Computed values

[DFT (LDA)] ZrS2, sheet, -0.75% uniaxial strain along a shortest lattice vector (remark: without LO-TO splitting): highest zone-center phonon = 352 cm⁻¹
[MACE-MPA-0 (machine-learned potential)] tetragonal MnFePtNi₅ (No. 123) (remark: without LO-TO splitting): highest zone-center phonon = 254 cm⁻¹
[DFT-PBEsol] tetragonal K₂NiO₂ (No. 139), ε_biax = -3% in the (001) plane, all other strains zero (remark: without LO-TO splitting): highest zone-center phonon = 836 cm⁻¹
[MACE-MPA-0 (machine-learned potential)] Al2PAs (F-43m) (remark: without LO-TO splitting): highest zone-center phonon = 393 cm⁻¹
[DFT-PBEsol] orthorhombic lanthanum tantalate (LaTaO₄) (No. 65) (remark: without LO-TO splitting): highest zone-center phonon = 786 cm⁻¹; vs experimental value: LaTaO4 (P21/c): highest zone-centre phonon = 832 cm⁻¹ (polycrystal, 97.5% dense, infrared reflectivity fit)
[DFT-PBE] cubic TiTaRuCu (No. 216) (remark: without LO-TO splitting): highest zone-center phonon = 216 cm⁻¹
[DFT (LDA)] tetragonal Sr₂ZrPbO₆ (No. 123) (remark: without LO-TO splitting): highest zone-center phonon = 806 cm⁻¹
[PET-MAD-S 1.6 (machine-learned potential)] orthorhombic CuAsF₄ (No. 65) (remark: without LO-TO splitting): highest zone-center phonon = 401 cm⁻¹
[PBE+D3(BJ)] 1T-titanium diselenide (remark: without LO-TO splitting): highest zone-center phonon = 313 cm⁻¹
[DFT-r2SCAN] trigonal NiAl₂ (No. 164), biaxially strained by +1.5% in the (0001) plane (remark: without LO-TO splitting): highest zone-center phonon = 364 cm⁻¹
[DFT (LDA)] trigonal lanthanum fluoride (LaF₃) (No. 164), under an applied pressure of 12 GPa (remark: doubtful; without LO-TO splitting): highest zone-center phonon = 481 cm⁻¹
[PBE+D3(BJ)] rhombohedral magnesium iodide (MgI₂) (No. 166), biaxially strained by -1.6% in the (0001) plane (remark: without LO-TO splitting): highest zone-center phonon = 277 cm⁻¹
[DFT (LDA)] CuSbPCl (P3m1) (remark: without LO-TO splitting): highest zone-center phonon = 323 cm⁻¹
[PET-MAD-S 1.6+D3(BJ) (machine-learned potential)] γ-GaSe (R3m), +1% biaxial strain in the (0001) plane (remark: without LO-TO splitting): highest zone-center phonon = 301 cm⁻¹; vs experimental value: unstrained GaSe (γ, R3m): highest zone-centre phonon = 307.4 cm⁻¹ (single crystal, 298 K, A1 mode, Raman scattering)
[DFT-PBE] SnSi7 (P-43m) (remark: without LO-TO splitting): highest zone-center phonon = 472 cm⁻¹
[DFT-r2SCAN] tetragonal TiRuIrAl (No. 99), biaxially strained by +2.4% in the (110) plane (remark: without LO-TO splitting): highest zone-center phonon = 387 cm⁻¹
[PET-MAD-S 1.6 (machine-learned potential)] Rb2LiRhBr6 (P-3m1) (remark: without LO-TO splitting): highest zone-center phonon = 294 cm⁻¹
[PET-MAD-S 1.6 (machine-learned potential)] orthorhombic BAlNSb (No. 25) (remark: without LO-TO splitting): highest zone-center phonon = 846 cm⁻¹
[PBE+D3] hexagonal gold(I) chloride (AuCl) (No. 186) (remark: without LO-TO splitting): highest zone-center phonon = 305 cm⁻¹
[DFT-PBE] TaSiGe2 (P-4m2) (remark: without LO-TO splitting): highest zone-center phonon = 313 cm⁻¹
[PET-OMat-S (machine-learned potential)] rhombohedral SnAl₄ (No. 166) (remark: without LO-TO splitting): highest zone-center phonon = 311 cm⁻¹
[PET-OMAD-S (machine-learned potential)] AlSc4N5 (R-3m) (remark: without LO-TO splitting): highest zone-center phonon = 681 cm⁻¹
[DFT-PBEsol] C15 ZrV2 (Fd-3m), +2.4% biaxial strain in the (001) plane, other dimensions held (remark: without LO-TO splitting): highest zone-center phonon = 219 cm⁻¹
[PBEsol+D3(BJ)] 2H-CuAlO2 (P63/mmc), -1.2% biaxial strain in the (0001) plane (remark: without LO-TO splitting): highest zone-center phonon = 869 cm⁻¹; vs experimental value: unstrained CuAlO2 (delafossite, R-3m): highest zone-centre phonon = 767 cm⁻¹ (powder, Raman spectroscopy)